Calculated properties

With DFT (PBE), we obtain for Al3ScO6 [Pm] (constrained to the GaAl3O6 lattice) (remark: doubtful) a hole mass (harmonic mean over directions) of 2.286 m_e. With DFT (PBE), we obtain for Ti3NbO8 [C2/m] (ε_biax = +2.4% in the (001) plane) a volume of 11 Å³ per atom. Calculations on ZnCdMg2S4 [P4mm] with PBE+D2 yield a hole mass (harmonic mean over directions) of 0.435 m_e. Calculations on AlScN2 [P3m1] (constrained to the GaAlN2 lattice) with r2SCAN meta-GGA yield a calculated band gap of 2.9 eV. With HSE06 hybrid DFT, we obtain for a nanosheet of Bi2SeTe2 an ionization energy of 5.8 eV. In the lab, unstrained FeCO3 (R-3c) shows a volume of 9.75 Å³/atom (diffraction). With DFT (PBEsol), we obtain for siderite (FeCO3) [R-3c] (-1.5% uniaxial strain along [1-100]) a volume of 9 Å³ per atom. With DFT (PBE), we obtain for NiPtSi2 [Pmn2_1] ([010] axis strained by +3%, remaining dimensions unchanged) a density of states within about 0.2 eV of the Fermi level of 0.283 states/eV per atom, an energy relative to the unstrained cell of 9.575 meV/atom and a uniaxial stress, positive in tension of 7.152 GPa. When unstrained Ge2Bi2Te5 (trigonal, P-3m1) is measured, the density is 7.28 g/cm³ (87 K, from X-ray cell). With DFT (PBEsol), we obtain for Ge2Bi2Te5 [Cm] (ε_biax = +2% in the (010) plane) a lattice constant a of 13.82 Å, a lattice constant b of 6.085 Å, a lattice constant c of 9.756 Å, a density of 6.817 g/cm³, a mean distance to the nearest neighbour of 2.872 Å and a shortest distance from Te to its first shell of neighbours of 2.738 Å. With PBE+D3(BJ), we obtain for NbSSe [P-6m2] (+1.5% biaxial strain in the (0001) plane) a strain normal to the (0001) plane of -0.630 %. Calculations on Sn2Ga2Pd3 [Cm] (constrained to the Ni3Ga2Sn2 lattice) with DFT (PBE) yield a mean distance to the nearest neighbour of 2.521 Å and a mean distance from the Pd site to its first shell of neighbours of 2.622 Å. Calculations on LiZnP [F-43m] (+1% uniaxial strain along [001]) with GW (G0W0 from PBE) yield a calculated smallest direct gap of 2.425 eV. With PET-OMAD-S+D3(BJ) (machine-learned potential), we obtain for Ti3La2Li2O10 [I4/mmm] a volume of 11 Å³ per atom.